First-principles data

MgCdHg2Se4 [I-42m, tetragonal], +3% equibiaxial strain in (110) | DFT-PBEsol | volume per atom 29 Å3/atom
PbCu2O3 [Cmmm] | DFT (r2SCAN) | volume per atom 14 Å3/atom
Sc3HfAg4 [P4/mmm, tetragonal] | BLYP | volume per atom 21 Å3/atom
LiIn5S4Se4 [P-42m, tetragonal], -1% [110] uniaxial strain | DFT-PBEsol | volume per atom 26 Å3/atom
Ru9Pt [P-6m2, hexagonal], 2.5 GPa | DFT-PBEsol | volume per atom 13 Å3/atom
sodium aurate [C2/m, monoclinic] | DFT (r2SCAN) | volume per atom 13 Å3/atom
BaCuGa2 [Cmcm, orthorhombic] | PET-OMAD-S (machine-learned potential) | volume per atom 22 Å3/atom
C6H8B2O4 [P-1], +2.4% biaxial strain in the (010) plane | r²SCAN+D3(BJ) | volume per atom 9 Å3/atom; vs lab value: unstrained C6H8B2O4 (P-1): volume = 9.30 Å³/atom (293 K, diffraction)
Ta4Nb2C3 [P3m1, trigonal] | DFT (LDA) | volume per atom 13 Å3/atom
ZrAl3-type Pd3In [I4/mmm], -0.5% biaxial strain in the (001) plane | PET-OMat-S (machine-learned potential) | volume per atom 16 Å3/atom
CoPd2Zn [P4mm, tetragonal] | mBEEF | volume per atom 14 Å3/atom
CaAg6Ge2 [P4/mmm] | DFT-PBEsol | volume per atom 18 Å3/atom
TaCo6Si5 [Cmmm], at 6 GPa | DFT (r2SCAN) | volume per atom 11 Å3/atom
BaCuSb [P6_3/mmc, hexagonal] | CHGNet 0.3.0+D3(BJ) (machine-learned potential) | volume per atom 28 Å3/atom
Ta7Ni [Pm-3, cubic] | OFR2 | volume per atom 17 Å3/atom
SbN9 [R-3, rhombohedral], 1 GPa | HSE06+D3 | volume per atom 14 Å3/atom
BeZnGe2As4 [I-42m, tetragonal] | DFT (r2SCAN) | volume per atom 21 Å3/atom
WAlO4 [Cmmm, orthorhombic] | DFT-PBEsol | volume per atom 10 Å3/atom; vs lab value: WAlO4 (C2/m): volume = 9.78 Å³/atom (diffraction)
MnFe [P4/nmm, tetragonal] | MEAM (force field) | volume per atom 12 Å3/atom
Hf6NiPt [Pm-3, cubic] | r²SCAN+rVV10 | volume per atom 19 Å3/atom
C26H12Br4GaS14 [P2_1/m, monoclinic], +0.8% equibiaxial strain in (001) | rVV10 | volume per atom 16 Å3/atom; vs lab value: unstrained C26H12Br4GaS14 (P21/m): volume = 16.26 Å³/atom (298 K, diffraction)
Mg6S2Se3Te [Pm, monoclinic] | DFT-PBEsol | volume per atom 26 Å3/atom
C12H10N2Te2 [P1, triclinic] | rVV10 (remark: doubtful: the cell isn't fully relaxed) | volume per atom 12 Å3/atom
gold(III) chloride [P2_1/c, monoclinic], +2.25% equibiaxial strain in (001) | rev-vdW-DF2 | volume per atom 26 Å3/atom; vs lab value: unstrained AuCl3 (P21/c): volume = 26.81 Å³/atom (diffraction)
RuCo6Ni [P4/mmm] | SOGGA | volume per atom 11 Å3/atom
Cs2YInI6 [P4/mmm] | DFT-PBEsol | volume per atom 47 Å3/atom
PdSn3 [Pmmn, orthorhombic], -1% equibiaxial strain in (001) | MACE-MPA-0 (machine-learned potential) | volume per atom 24 Å3/atom; vs lab value: unstrained PdSn3 (Cmce): volume = 22.60 Å³/atom (diffraction)
PtTaNbTe6 [Cm, monoclinic], -3% equibiaxial strain in (001) | r²SCAN+rVV10 | volume per atom 26 Å3/atom
Pb4S2SeTe [R-3m, rhombohedral], R-3m ordered phase, 20% dissimilar pairs | SevenNet-0 (machine-learned potential) | volume per atom 30 Å3/atom
CdHg2Zn2S5 [R3m, rhombohedral], 4 GPa | DFT-PBEsol | volume per atom 21 Å3/atom
In6P2AsSb3 [P3m1, trigonal] | DFT-PBEsol | volume per atom 30 Å3/atom
BaPtSi3 [I4mm, tetragonal], -4.5% equibiaxial strain in (001) | DFT-PBEsol | volume per atom 18 Å3/atom